Calculated properties

ordered Al0.75In0.25P0.5Sb0.5 (Cm, monoclinic), (010)-oriented surface, 6.3 Å film / r2SCAN meta-GGA / electron affinity: 4.84 eV
Al5P3As2 (Imm2), (100) surface, 5.9 Å film / HSE06@PBE / calculated band gap: 0.95 eV
ordered Mg0.5Zn0.5Se (P63mc, hexagonal), (10-10)-oriented surface, 7.1 Å film / HSE06 hybrid DFT / calculated smallest direct gap: 2.621 eV
In2AlN3 (Cm, monoclinic) / DFT (PBE) / volume: 14.0 Å³/atom
Cd2HgS2Te (P3m1, trigonal), (11-20)-oriented surface, 6.4 Å film / r2SCAN meta-GGA / ionization potential: 5.78 eV
Fe3CoPtNi (Amm2), (010) surface, 7.4 Å film / DFT (PBE) / work function: 4.67 eV
tetragonal SrHfO3 (I4/mcm, tetragonal) / DFT (PBE) / volume: 14.0 Å³/atom
AlCl3, point defect Se_Cl in a sheet, under +1% of biaxial strain in its plane, 4.17% Se / DFT-LDA / ionization potential: 7.06 eV
CdInGaSe4 (P222, orthorhombic) / DFT-LDA / electron effective mass: 0.11 m_e
Zr2CN (P4/mmm) / DFT (PBE) / density of states within about 0.4 eV of the Fermi level: 0.236 states/eV per atom
ordered W0.5Mo0.5Se0.25S0.25Te1.5 (Cm, monoclinic) / PET-OMat-S (machine-learned potential) (remark: doubtful: it includes the strain energy of another functional's geometry) / energy of mixing from WMoSTe3 and WMoSeTe3 in the Imm2 structure: -0.128 meV/atom
In5PAs4 (I-4m2) / DFT (PBEsol) / elastic constant C44: 36.45 GPa / Poisson's ratio (Hill average): 0.295 / Vickers hardness (empirical estimate): 4.135 GPa / longitudinal speed of sound in a polycrystal: 4.164 km/s / transverse speed of sound in a polycrystal: 2.245 km/s / elastic Debye temperature: 246.7 K
ordered In0.6Al0.4P0.2As0.8 (R3m, rhombohedral) / SevenNet-0 (machine-learned potential) / lowest optical phonon at the zone centre (negative if imaginary): 26.51 cm⁻¹
NbWS3Te (P3m1), Ga substituting for Nb, 1 in 4 / SevenNet-l3i5 (machine-learned potential) (remark: doubtful: it includes the strain energy of another functional's geometry) / substitution energy: 1.56 eV
B33 ZrNi, (001)-oriented surface, 6.1 Å film / DFT (PBE) / work function: 3.81 eV
Ga3SbS4 (I4/mmm) / DFT (PBE) / lattice constant a: 5.475 Å / lattice constant c: 10.89 Å
Pb3Ti2SnO9 (P4mm, tetragonal), point defect Sn_Pb^0 (8-fold site), 30-atom cell, from the pure elements / DFT (PBEsol) / formation energy: 0.15 eV
WSSe (Cm, monoclinic), free-standing 2D crystal, 1 layer / HSE06@PBE / ionization potential: 5.51 eV
MgZr2O5 (Cmcm), (001) surface, 15.6 Å film / DFT (PBEsol) / surface energy: 1.63 J/m2
ordered Si1.5Ge0.5N2O (P1, triclinic) / DFT (PBEsol) / volume: 12.4 Å³/atom
zinc blende ZnS, (110)-oriented surface, 15.1 Å film / PBE0@PBE / ionization potential: 7.26 eV [observed: ionisation energy = 7.5 eV ((110) face, photoemission)]
FeAsS (P21/c), (001) surface, 10.5 Å film / MACE-MPA-0 (machine-learned potential) / surface energy: 1.19 J/m2
In4AsN2Sb (Pmm2, orthorhombic) / DFT (PBE) / formation energy: 0.22 eV/atom
HfSnSe2S2 (P1, triclinic) / DFT (PBEsol) / density: 6.718 g/cm³ / mean distance to the nearest neighbour: 2.592 Å / lattice constant a: 6.040 Å / lattice constant b: 6.488 Å / lattice constant c: 6.559 Å / mean distance from S to its 3 nearest neighbours: 2.593 Å
Sr2PdO3 (Immm, orthorhombic), (100)-oriented surface, 7.2 Å film / DFT (PBE) / surface energy: 1.08 J/m2
RuB2-type OsB2, (100)-oriented surface, 4.3 Å film / PET-MAD-S 1.6 (machine-learned potential) / surface energy: 2.83 J/m2
Tl2O (R-3m), sheet, 4 layers / SevenNet-l3i5+D3(BJ) (machine-learned potential) / cleavage energy: 0.41 J/m2
Co3Ag (Pmmn, orthorhombic), (100)-oriented surface, 8.2 Å film / DFT (PBE) / density of states within about 0.2 eV of the Fermi level: 1.070 states/eV per atom / spin polarisation near the Fermi level: -73.33 % / largest spin moment on one atom: 1.806 μB
Bi2InSbSe6 (Cm, monoclinic) / PBE+D3(BJ) / volume: 27.1 Å³/atom
FeCoNi, (010) film, about 9 Å thick (on the ordered crystal's own axes), with Mn for the outermost Fe / DFT (PBEsol) / work function: 4.69 eV
Al2BP3 (P3m1, trigonal), point defect Si_Al (site 1 of 2), 1 in 8 / r2SCAN meta-GGA / lattice constant a: 3.641 Å / lattice constant c: 9.032 Å / mean distance from the doped site to its 4 nearest neighbours: 2.235 Å / change in volume per atom: -1.645 %
MoReS4 (Cm, monoclinic) / PBE+D3(BJ) / lattice constant a: 12.15 Å / lattice constant b: 3.119 Å / lattice constant c: 5.462 Å / density: 6.661 g/cm³ / mean distance to the nearest neighbour: 2.386 Å / β of the conventional cell: 98.74 °